r²SCAN gives hexagonal ZrPtGa (P-62c) a K_0 of 170 GPa.
r2SCAN+rVV10 gives cubic Ga4BiAs3 (P-43m) a K_0 of 64 GPa.
r2SCAN+rVV10 gives hexagonal InAlSe3 (P6_1) a K_0 of 33 GPa.
r²SCAN predicts that L10 CuAu (P4/mmm) has a K_0 of 158 GPa. In the lab, CuAu (alloy, Fm-3m) shows a bulk modulus of 163 GPa ((C11+2C12)/3 from measured elastic constants).
r²SCAN gives hexagonal Zr2GeTe (P6_3/mmc) a K_0 of 103 GPa.
GGA-PBEsol predicts that orthorhombic Y3CrC3 (Cmcm) has a K_0 of 125 GPa.
r²SCAN predicts that monoclinic AlNbO4 has a K_0 of 193 GPa.
r²SCAN predicts that scheelite ZrGeO4 has a K_0 of 228 GPa. In experiments on it, the bulk modulus is 238 GPa.
r²SCAN predicts that Th2Co2Tl (Cmmm) has a K_0 of 98 GPa.
r²SCAN gives La2HgO4 (Pnma) a K_0 of 97 GPa.
r²SCAN predicts that orthorhombic ZrFe6Ga6 (Immm) has a K_0 of 135 GPa.
r²SCAN predicts that Al2Hf5N3 (R-3m) has a K_0 of 181 GPa.
r²SCAN gives B2 RuGa a K_0 of 227 GPa.
r²SCAN gives Zr3Zn3N (Fd-3m) a K_0 of 139 GPa.
r²SCAN gives HfMnGe (P-62m) a K_0 of 125 GPa.
r²SCAN predicts that tetragonal Ba6Ga2O8(O2) (I4/m) has a K_0 of 70 GPa.